DFT results

[DFT (r2SCAN)] Au (space group Fm-3m), -0.75% uniaxial strain along [111] (remark: doubtful: the k-mesh, or the interpolation on it, may be too coarse): volume = 17.5 Å3/atom; vs measured: unstrained Au (Fm-3m): volume 16.96 Å³/atom (diffraction)
[optB86b-vdW] Pt4CuAl3 (space group P4/mmm): volume = 14.3 Å3/atom
[r²SCAN-L] Hf2MoIn (space group P4/mmm), at 4 GPa: volume = 19.4 Å3/atom
[SCAN+rVV10] Nb8V (space group I4/mmm): volume = 17.3 Å3/atom
[DFT (r2SCAN)] CGaTa2 (space group R-3m): volume = 14.4 Å3/atom
[HSEsol] Al2Ga2O8Ti (space group C2/m): volume = 10.5 Å3/atom
[DFT (r2SCAN)] AgNi2Zn (space group P4/mmm): volume = 12.6 Å3/atom
[DFT (r2SCAN)] Cl2La2SSe (space group Pmn2_1): volume = 24.7 Å3/atom
[r²SCAN+D3(BJ)-ATM] Cs2Cu2SSe (space group Amm2): volume = 34.4 Å3/atom
[r²SCAN+D3(BJ)-ATM] Bi2LuNaO6 (space group R3): volume = 14.5 Å3/atom
[vdW-DF-C09] CaCu2Se2 (space group P-3m1): volume = 19.5 Å3/atom
[MACE-MPA-0 (machine-learned potential)] Ba2OS (space group R-3m): volume = 27.3 Å3/atom